Computed values

Calculations on Se (Pm-3m) with LDA yield a mean atomic volume of 21 Å³/atom. Experimentally, Se (P21/c) has a volume of 30.13 Å³/atom (diffraction).

With r2SCAN, we obtain for LaLuAl2O6 (lanthanum lutetium aluminum oxide) (P-3m1) (at 5 GPa) a mean atomic volume of 12 Å³/atom.

Calculations on CClN (I4mm) (at 4.5 GPa) with BLYP+D3 yield a computed energy gap of 4.1 eV.

Calculations on sulfur (I4/mmm) (at 3 GPa) with LDA yield a computed energy gap of 0.0 eV. Experiment gives S (native sulfur, Fddd) at ambient pressure a band gap of 2.6 eV (approximate).